{"compound": "orthorhombic BaZnMnTe₃", "space_group": "Cmcm", "method": "r2SCAN+rVV10", "energy above hull [meV/atom]": 61, "cohesive energy [eV/atom]": 3.50, "density [g/cm³]": 5.92, "formation energy with spin-orbit coupling [eV/atom]": -1.012}
{"compound": "orthorhombic Ba₂NiSn₃", "space_group": "Fmmm", "system": "119Sn Mössbauer spectrum", "method": "r²SCAN", "mean isomer shift against CaSnO3 or SnO2 [mm/s]": 2.02}
{"compound": "monoclinic Cr₃Nb₅Se₂₀", "space_group": "Pm", "method": "r2SCAN+rVV10", "elastic constant (C44) [GPa]": 25.5, "elastic constant (C55) [GPa]": 18.3, "elastic constant (C66) [GPa]": 26.2, "elastic constant (C15) [GPa]": 8.5, "elastic constant (C25) [GPa]": 2.3, "elastic constant (C35) [GPa]": 9.3}
{"compound": "tetragonal TiPt₇", "space_group": "I4/mmm", "method": "r²SCAN", "absorption of a small sphere in water (400 to 700 nm) [μm²/μm³]": 10, "absorption of a small sphere in water (700 to 1350 nm) [μm²/μm³]": 2.5}
{"compound": "orthorhombic VPtSi", "space_group": "Pnma", "method": "r2SCAN shifted to the HSE06 gap", "refractive index at long wavelengths": 5.86, "electronic permittivity": 34.4, "refractive index at 589 nm": 4.13, "birefringence at long wavelengths": 0.233, "birefringence at 589 nm": 1.675, "onset of direct absorption at 1 per μm [eV]": 0.50}
{"compound": "trigonal Ac₃CuMn₂O₉", "space_group": "P3̄m1", "method": "r2SCAN+U", "sizes of spin moments (with spin-orbit coupling, Cu) [μB]": 0.62, "sizes of spin moments (with spin-orbit coupling, Mn) [μB]": 3.02, "net spin moment (with spin-orbit coupling) [μB per formula unit]": 6.00}
{"compound": "wurtzite ZnTe", "space_group": "P6₃mc", "method": "r2SCAN+rVV10", "bulk modulus [GPa]": 52, "experimental value": "ZnTe (F-43m): bulk modulus = 51 GPa"}
{"compound": "rhombohedral LaAu₃In₇", "space_group": "R3̄c", "method": "r²SCAN", "electrons per atom (filled shells, In 5s)": 1.2, "band centre from the Fermi level (filled shells, In 5s) [eV]": -5.52, "electrons per atom (filled shells, In 5p)": 2.1, "band centre from the Fermi level (filled shells, In 5p) [eV]": -3.44}
{"compound": "hexagonal CaAl₂Ge₂", "space_group": "P6₃/mmc", "method": "r²SCAN", "unscreened plasma energy of free electrons [eV]": 1.51, "least unscreened plasma energy over polarisations [eV]": 1.34, "lowest plasmon [eV]": 14.42, "interband onset [eV]": 0.71, "sunlight absorbed by an opaque piece [%]": 58, "daylight through a 10 nm film [%]": 28}
{"compound": "monoclinic Y(SeO₃)F", "space_group": "P2₁/m", "method": "r²SCAN", "electrons per atom (filled shells, Y 4d)": 1.1, "band centre from the valence band top (filled shells, Y 4d) [eV]": -3.54, "electrons per atom (filled shells, Se 4p)": 2.1, "band centre from the valence band top (filled shells, Se 4p) [eV]": -4.74, "electrons per atom (filled shells, O 2p)": 4.9, "band centre from the valence band top (filled shells, O 2p) [eV]": -2.56}
{"compound": "monoclinic BiScS₂", "space_group": "P2/c", "method": "r2SCAN+rVV10", "absorption of a small sphere in water (400 to 700 nm) [μm²/μm³]": 14, "absorption of a small sphere in water (700 to 1350 nm) [μm²/μm³]": 13}
{"compound": "TiIrAuZn", "space_group": "P4mm", "method": "r²SCAN", "reflectance (450 nm) [%]": 51, "reflectance (550 nm) [%]": 52, "reflectance (633 nm) [%]": 56, "reflectance (650 nm) [%]": 56}
{"compound": "Ta3H2", "space_group": "C2/m", "method": "r²SCAN", "colour CIELAB (L*)": 77, "colour CIELAB (a*)": 0.00, "colour CIELAB (b*)": 1, "colour CIELAB (C*)": 1}
{"compound": "MgZn6Ga8", "space_group": "R-3", "method": "r²SCAN", "absorption of a small sphere in water (400 to 700 nm) [μm²/μm³]": 5.4, "absorption of a small sphere in water (700 to 1350 nm) [μm²/μm³]": 1.4}
{"compound": "monoclinic K₃CuZn₂F₉", "space_group": "C2/m", "method": "r²SCAN", "mean electron effective mass [m_e]": 7.30}
{"compound": "TiVSe4", "space_group": "C2/m", "method": "r2SCAN+rVV10", "resistivity times mean free path along worst axis [×10⁻¹⁶ Ω m²]": 176, "spin polarisation of current [%]": -6}
{"compound": "MnCoNi4", "space_group": "Pmmm", "method": "r²SCAN", "log moment slope with log volume": 0.71, "hydrostatic bulk modulus [GPa]": 188}
{"compound": "monoclinic KScBr₄", "space_group": "C2/c", "method": "r2SCAN+rVV10", "volume [Å³/atom]": 32.5}
{"compound": "monoclinic C₁₃H₂₁NO₂S₂", "space_group": "P2₁", "method": "r2SCAN+rVV10 shifted to the HSE06 gap", "refractive index at long wavelengths": 1.70, "electronic permittivity": 2.88, "refractive index at 589 nm": 1.72, "birefringence at long wavelengths": 0.105, "birefringence at 589 nm": 0.118, "Abbe number": 37}
{"compound": "tetragonal BaMgBiSb", "space_group": "I4/mmm", "method": "r2SCAN+rVV10", "mean Bader charge (Ba) [e]": 1.28, "mean Bader charge (Mg) [e]": 1.54, "mean Bader charge (Bi) [e]": -0.59, "mean Bader charge (Sb) [e]": -2.24}
{"compound": "monoclinic Na₂AgCuF₆", "space_group": "P2₁/c", "method": "r2SCAN shifted to the HSE06 gap", "refractive index at 589 nm (along b)": 0.37, "refractive index at 589 nm (at 15° from a)": 0.57, "refractive index at 589 nm (at 19° from c)": 0.93}
{"compound": "orthorhombic InBr₂F", "space_group": "Immm", "method": "r2SCAN+rVV10", "hole density of states mass [m_e]": 6.1, "effective density of valence states at 300 K [per cm³]": 3.8e+20, "distance to the next valence band [eV]": 0.06}
{"compound": "hexagonal CaRu₃B₂", "space_group": "P6/mmm", "method": "r²SCAN", "mean Bader basin volume (Ca) [Å³]": 12.3, "mean Bader basin volume (Ru) [Å³]": 16.8, "mean Bader basin volume (B) [Å³]": 8.1}
{"compound": "rhombohedral Fr₃Rb₂AuSb₂", "space_group": "R3̄m", "method": "r2SCAN+rVV10", "field gradient Vzz (Rb) [×10²¹ V/m²]": 2.87, "field gradient's asymmetry (Rb)": 0.00, "quadrupole coupling size (Rb) [MHz]": 9.28, "highest NQR line (Rb) [MHz]": 4.64, "field gradient Vzz (Sb) [×10²¹ V/m²]": 13.3, "field gradient's asymmetry (Sb)": 0.00}